half-Heusler ErNiSb (F-43m): calculated and measured properties

Volume
- calculated, PET-OMat-S (machine-learned potential): 20.92 Å³/atom
- calculated, r2SCAN+rVV10: 20.26 Å³/atom
- calculated, PBEsol: 20.41 Å³/atom
- calculated, r2SCAN: 20.52 Å³/atom
- calculated, LDA: 19.83 Å³/atom
- calculated, HSEsol: 19.99 Å³/atom
- calculated, PBE: 20.98 Å³/atom
- calculated, PBE+U: 21 Å³/atom
- calculated, N12: 20.63 Å³/atom
- calculated, MACE-MPA-0 (machine-learned potential): 21.12 Å³/atom
- calculated, HSE06: 20.64 Å³/atom
- lab: 20.55 Å³/atom (diffraction)

Lattice thermal conductivity at 300 K
- calculated, r2SCAN: 10 W/(m K)
- lab: 4 W/(m K) (thermal conductivity, polycrystal, 295 K, less the electrons' part, laser flash with Dulong-Petit heat capacity)

Mean speed of sound
- calculated, r2SCAN: 2.95 km/s
- lab: 2.75 km/s (half-Heusler (MgAgAs type), ceramic, 300 K, pulse-echo ultrasound)

Lattice constant a
- calculated, PBEsol: 6.257 Å
- calculated, LDA: 6.197 Å
- lab: 6.267 Å (polycrystal, powder X-ray diffraction)
- lab: 6.271 Å (diffraction)
- lab: 6.247 Å (half-Heusler, MgAgAs type)